Calculated properties

B4N3P [P3m1] / PBEsol (remark: without LO-TO splitting) / top zone-centre optical mode 1123 cm^-1
4H-SnS2 [P63mc], sheet, 4 layers / PBE+D3(BJ) / average nearest-neighbor distance 2.583 Å / thickness d from the bottommost to the topmost atom 20.50 Å / average layer-to-layer distance 5.846 Å
Gd1 Pt2 Sn1 [#194] / PBEsol / a-axis length 4.529 Å / lattice parameter c 9.002 Å; vs experimental value: a = 4.532, c = 9.065 Å (X-ray diffraction)
Ga1 Ge2 Sb1 Te5 [#156], neutral V_Te center (next to 6 Ge), vs. pure elements, 36 atoms/cell / LDA (remark: doubtful: it includes the strain energy of another functional's geometry) / ΔE_f 1.57 eV